ordered GeS0.5Se0.5 in Pmn21, no. 31 was studied in rev-vdW-DF2, where its lattice constant a equals 3.789 angstrom, its cell parameter along the b axis equals 10.81 angstrom and its unit cell dimension c equals 4.350 angstrom.
Within PBE, fcc iridium in Fm-3m, no. 225 is found to have a lattice constant a of 3.872 angstrom, a density ρ of 22.00 g cm⁻³, an average nearest-neighbor distance of 2.738 angstrom and a minimum atomic pair distance r_min of 2.738 angstrom. Experiment gives Ir (Fm-3m) a = 3.831 Å (fcc, 293 K) and a density of 22.5 g/cm³ (given as specific gravity).
Within PBEsol, gamma-lithium beryllium silicate is found to have a lattice constant a of 6.857 angstrom, a cell parameter along the b axis of 6.918 angstrom and a unit cell dimension c of 6.107 angstrom.
Within r2SCAN, HfSb2Sr in R-3m, no. 166 is found to have a lattice constant a of 4.288 angstrom and a unit cell dimension c of 22.66 angstrom.
As4MoNb in C2/m, no. 12 was studied in PBE, where its lattice constant a equals 9.182 angstrom, its cell parameter along the b axis equals 3.417 angstrom, its unit cell dimension c equals 6.837 angstrom, its density ρ equals 8.142 g cm⁻³, its average nearest-neighbor distance equals 2.773 angstrom and its lattice parameter β (conventional cell) equals 111.7 °.
In2PSb in Cm was studied in PBEsol, where its lattice constant a equals 7.585 angstrom, its cell parameter along the b axis equals 4.382 angstrom, its unit cell dimension c equals 14.59 angstrom, its density ρ equals 5.319 g cm⁻³, its average nearest-neighbor distance equals 2.637 angstrom and its average distance from In to its 4 nearest neighbors equals 2.691 angstrom.
Within PBE, As on the Si site (As_Si) in LaRuSi in P4/nmm, no. 129 (1 in 8) is found to have a lattice constant a of 4.250 angstrom, a unit cell dimension c of 7.191 angstrom, an average distance from the dopant site to its 4 nearest neighbors of 2.520 angstrom and a change in average atomic volume of 0.093 %.
Sn on the Al site (Sn_Al) in D03 triiron aluminide (25% Sn) was studied in PBEsol, where its lattice constant a equals 5.744 angstrom, its average distance from the dopant site to its 8 nearest neighbors equals 2.553 angstrom and its change in average atomic volume equals 3.107 %.
Within r2SCAN, Sc on the W site (Sc_W) (site 1 of 3) in C2SiW in P3m1, no. 156 (16.7% Sc) is found to have a lattice constant a of 3.130 angstrom, a unit cell dimension c of 16.64 angstrom, an average distance from the dopant site to its 4 nearest neighbors of 2.143 angstrom and a change in average atomic volume of 1.992 %.
Ga substituting for Si in CePd2Si2 in I4/mmm (under -1.6% of biaxial strain in the (001) plane, 1 in 10) was studied in PBEsol, where its lattice constant a equals 4.066 angstrom, its unit cell dimension c equals 10.22 angstrom, its average distance from the dopant site to its 5 nearest neighbors equals 2.489 angstrom and its change in average atomic volume equals 0.594 %.
Within PBE, GeN4Si2 in Pm, no. 6 is found to have a lattice constant a of 7.785 angstrom, a cell parameter along the b axis of 2.985 angstrom and a unit cell dimension c of 7.815 angstrom.
LaRu2Si2 in I4/mmm, no. 139 was studied in PBE, where its lattice constant a equals 4.243 angstrom and its unit cell dimension c equals 9.998 angstrom. Experimentally, it has a = 4.22, c = 9.951 Å (diffraction).
Within PBEsol, N on the C site (N_C) (site 1 of 3) in CSi3 in P3m1, no. 156 (8.33% N) is found to have a lattice constant a of 3.387 angstrom, a unit cell dimension c of 17.87 angstrom, an average distance from the dopant site to its 4 nearest neighbors of 2.023 angstrom and a change in average atomic volume of 0.054 %.
indium(II) selenide in Pnnm, no. 58 was studied in PBEsol, where its lattice constant a equals 4.456 angstrom, its cell parameter along the b axis equals 11.08 angstrom, its unit cell dimension c equals 4.131 angstrom, its density ρ equals 6.309 g cm⁻³, its average nearest-neighbor distance equals 2.646 angstrom and its minimum atomic pair distance r_min equals 2.646 angstrom. As measured, InSe (phase not stated) has a density of 5560 kg/m³.
Within PBE, a (111)-oriented slab of diberyllium boride (about 11 Å thick) is found to have a lattice constant a of 3.239 angstrom, an average nearest-neighbor distance of 1.952 angstrom and an out-of-plane distance between the outermost atoms of 8.845 angstrom.
S on the Te site (S_Te) (site 3 of 3) in a sheet of ordered Sb2Se1.5Te1.5 (1 in 6) was studied in r2SCAN, where its lattice constant a equals 4.130 angstrom, its cell parameter along the b axis equals 7.169 angstrom, its out-of-plane distance between the outermost atoms equals 7.250 angstrom, its average distance from the dopant site to its 3 nearest neighbors equals 2.684 angstrom and its relative change in area per atom equals -1.410 %.
Within PBEsol, O substituting for N (site 1 of 2) in Zr2TiN3 in Immm (6.67% O) is found to have a lattice constant a of 3.150 angstrom, a cell parameter along the b axis of 4.457 angstrom, a unit cell dimension c of 9.445 angstrom, an average distance from the dopant site to its 6 nearest neighbors of 2.311 angstrom and a change in average atomic volume of 0.201 %.
Within PBE, Si substituting for Al in InAlSb2 in R3m (14.3% Si) is found to have a lattice constant a of 4.555 angstrom, a unit cell dimension c of 22.33 angstrom, an average distance from the dopant site to its 4 nearest neighbors of 2.700 angstrom and a change in average atomic volume of 0.667 %.
P on the As site (P_As) (site 3 of 7) in Al3As7Ga4 in Cm, no. 8 (1 in 21) was studied in r2SCAN, where its lattice constant a equals 6.933 angstrom, its cell parameter along the b axis equals 4.002 angstrom, its unit cell dimension c equals 22.98 angstrom, its average distance from the dopant site to its 4 nearest neighbors equals 2.386 angstrom and its change in average atomic volume equals -0.568 %.
A substitutional Mn impurity (Mn_Co) in fcc cobalt metal (12.5% Mn) was studied in PBEsol, where its lattice constant a equals 3.475 angstrom, its average distance from the dopant site to its 12 nearest neighbors equals 2.457 angstrom and its change in average atomic volume equals 0.390 %.
Vanadium on the Ta site in MoS4Ta in P-6m2, no. 187 (1 in 4) was studied in PBE+D3(BJ), where its lattice constant a equals 3.208 angstrom, its unit cell dimension c equals 11.96 angstrom, its average distance from the dopant site to its 6 nearest neighbors equals 2.382 angstrom and its change in average atomic volume equals -1.512 %.
InN4Sc2Y in I4/mmm, no. 139 was studied in r2SCAN, where its lattice constant a equals 4.674 angstrom and its unit cell dimension c equals 9.267 angstrom.
rock-salt NaCl in Fm-3m, no. 225 was studied in PBEsol, where its lattice constant a equals 5.595 angstrom. In the lab, NaCl (Fm-3m) shows a = 5.63 Å (X-ray diffraction).
tetragonal barium tin tetrafluoride was studied in rev-vdW-DF2, where its lattice constant a equals 4.392 angstrom, its unit cell dimension c equals 10.83 angstrom, its density ρ equals 5.279 g cm⁻³, its average nearest-neighbor distance equals 2.344 angstrom and its mean spacing of neighbouring layers equals 10.83 angstrom. Experimentally, it has a = 4.354, c = 11.251 Å (synchrotron powder XRD) and a density of 5.15 g/cm³ (tetragonal, X-ray density).